orthorhombic LuBiO$_{3}$ (Pnma, #62)
functional: r2SCAN+rVV10
calculated band gap: 0.67 eV

monoclinic Rb$_{2}$CrVCl$_{6}$ (C2/m, #12)
functional: r2SCAN+U+rVV10
volume: 25.5 Å³/atom

NiCl2 (R-3m)
functional: DFT (PBE)
volume: 23.5 Å³/atom
experimental value: volume 20.31 Å³/atom (diffraction)

Lu2CrFeSi4 (Amm2)
functional: r2SCAN meta-GGA
largest atomic moment: 2.02 μB
magnetisation: 0.36 T
size of the spin polarisation at Fermi level: 10 %
lead of parallel spins over the best other order: 4 meV per magnetic atom

monoclinic La$_{3}$ThO$_{5}$N (Pm, #6)
functional: HSE06 hybrid DFT
calculated band gap: 3.90 eV

Li2NiMoO4 (P2/c)
functional: r2SCAN+U
magnetic moment: 0.00 μB/atom

orthorhombic SrLu$_{2}$O$_{4}$ (Pnma, #62)
functional: HSE06 hybrid DFT
calculated band gap: 5.32 eV

orthorhombic Sr$_{2}$Ta$_{2}$O$_{7}$ (Cmcm, #63)
functional: HSE06 hybrid DFT
magnetic moment: 0.00 μB/atom

trigonal PdAuSn$_{2}$ (P$\bar{3}$m1, #164)
functional: r2SCAN meta-GGA
density: 10.54 g/cm³
energy above competing phases: -11 meV/atom
cohesive energy: 3.84 eV/atom
states at Fermi level: 0.32 per eV per atom

hexagonal MgGaSe$_{2}$Br (P6$_{3}$mc, #186)
functional: a learned potential, harmonic, on a structure that the potential relaxed and DFT didn't
lowest optical phonon at Γ (negative if imaginary) by a learned potential: 18 cm⁻¹
highest phonon at Γ without the LO shift by a learned potential: 349 cm⁻¹
lowest phonon among the waves that double the cell (negative if imaginary) by a learned potential: 12 cm⁻¹
most imaginary phonon (negative, or 0 if there is none) by a learned potential: 0 cm⁻¹
top of the phonon spectrum by a learned potential: 350 cm⁻¹
mean phonon frequency by a learned potential: 165 cm⁻¹

TlAg(NO2)2 (C2/m)
functional: r2SCAN meta-GGA
formation energy: -0.29 eV/atom

rhombohedral Ag$_{2}$NiPdF$_{6}$ (R$\bar{3}$, #148)
functional: r2SCAN+U
largest atomic moment: 1.70 μB
magnetisation: 0.00 T